Computed values

Crystal & Space group & Case & Method & Theoretical band gap E_g [eV] & expt. \\
\hline
Pt10NiPd & P2/m & - & optB86b-vdW & 0.0 & - \\
TiPt2S5Se & Cm & uniaxially strained by +1.5% along [100], zero transverse strain & HSE06+D3(BJ) & 1.4 & - \\
Zr4Pt4SnGeSi2 & Pm & uniaxial [001] strain of +2.4% & GW (G0W0 from r2SCAN) & 1.4 & - \\
Pb3Si3N8 & P-6 & -0.8% (0001) biaxial strain & PBEsol0 & 2.0 & - \\
NaTiPO5 & C2/c & lattice parameters set to NaZrPO5 values & HSE & 3.8 & - \\
VSiC2 & P3m1 & +1% uniaxial strain along [11-20] & HSE12s & 0.0 & - \\
CsFeI3 & P6_3/mmc & magnetic moments reversed on every other (0001) plane & HISS & 4.0 & - \\
FeMg6Ge2 & P-62m & - & AM05 & 0.0 & - \\
Sr2MgO2I2 & C2/m & +2% (001) biaxial strain & HSE & 4.5 & - \\
Au5Ag4Bi & P3m1 & - & GGA-PBEsol & 0.0 & - \\
carbon ditelluride & Ibam & starting from the Ibam structure & HSE & 0.6 & - \\
fcc antimony & Fm-3m & - & HSE & 0.0 & Sb (amorphous): band gap = 0.1 eV \\
indium bismuthide & P-6m2 & uniaxially strained by +2% along [0001], zero transverse strain & rev-vdW-DF2 & 0.0 & - \\
Cd5OTe4 & I-4m2 & -3.6% uniaxial strain along [001] & evGW0@PBEsol & 1.1 & - \\
ordered CaS0.8Se0.2 & C2/m & - & HSE & 3.3 & - \\
Os2Co3Ge & P-3m1 & lattice parameters set to Fe2Co3Ge values & WC & 0.0 & - \\
Ag2ZnAl2S5 & Cm & - & GW (G0W0 from r2SCAN) & 2.5 & - \\
Ag2ZnSiSSe3 & Cm & +2.4% biaxial strain in the (001) plane & HSE & 1.8 & - \\
BaSr5Au4Zn4As8 & C2/m & 2 GPa & GGA-PBEsol & 0.0 & - \\
LaNd2SnO & P4/mmm & +2% biaxial strain in (001), no Poisson relaxation & HSE & 0.0 & - \\
LuCo3CuC & P6/mmm & uniaxial [0001] strain of +0.8% & GGA-PBEsol & 0.0 & - \\
Ba3V2O8 & R-3m & - & LDA & 3.8 & optical gap = 4.0 eV (rhombohedral, fundamental absorption boundary, optical absorption) \\
ScZr2Au3Al3 & Amm2 & - & HSE & 0.0 & - \\
ZrRh6Al & P4/mmm & +2% (001) biaxial strain & mBEEF & 0.0 & - \\
La2MoWN6 & R3 & - & DD-r2SCANH & 1.9 & - \\
CdO & Fm-3m & +2% biaxial strain in the (001) plane & vdW-DF3-opt2 & 0.0 & unstrained CdO (Fm-3m): optical gap = 2.1 eV (mostly optical data, may exceed electronic gap) \\
STO & Amm2 & - & r²SCAN & 2.3 & SrTiO3 (Pm-3m): band gap = 3.2 eV (bulk) \\
C4Cl4S3 & P-1 & - & HSE06+D3(BJ) & 3.0 & - \\
CuAl2S3I & Cm & uniaxial [100] strain of +1.5% & vdW-DF-C09 & 1.7 & - \\
X2 phase YSO & - & - & HSE & 6.5 & optical gap = 6.69 eV (8 K) \\
CdPb4S5 & I4/mmm & - & r²SCAN & 0.9 & - \\
Y2Cr2C3 & C2/m & +2% biaxial strain in the (001) plane & HSE & 0.0 & - \\